{"compound": "rock-salt LuS", "space_group": "No. 225", "method": "MACE-MPA-0 (machine-learned potential)", "formation energy [eV atom⁻¹]": -1.9, "observed": "formation enthalpy = -2.159 eV/atom (powder, 298 K, Knudsen effusion mass spectrometry with Gibbs-Duhem integration)"}
{"compound": "2H delafossite CuInO2(11-20) surface", "system": "8.4 Å thick layer", "method": "HSEsol", "ionization potential (IP) [eV]": 5.5}
{"compound": "ordered Ga0.25Al0.75Sb0.25As0.75", "space_group": "No. 6", "method": "PBEsol", "shear modulus (VRH average) [GPa]": 35.43, "E_Hill [GPa]": 90.05, "frequency of the highest optical mode at Γ in the computed cell [1/cm]": 362.0, "E_mix (ref. GaAl3Sb4 and GaAl3As4, both Pm) [meV per atom]": 25.33, "isotropic Poisson ratio (VRH)": 0.271, "hardness (Vickers, empirical estimate) [GPa]": 5.349}
{"compound": "ordered Sc0.6Ga0.2Al0.1In0.1N", "space_group": "No. 38", "method": "PBEsol", "E_mix (ref. Sc3GaAlN5 and Sc3GaInN5, both I4mm) [meV per atom]": 8.493}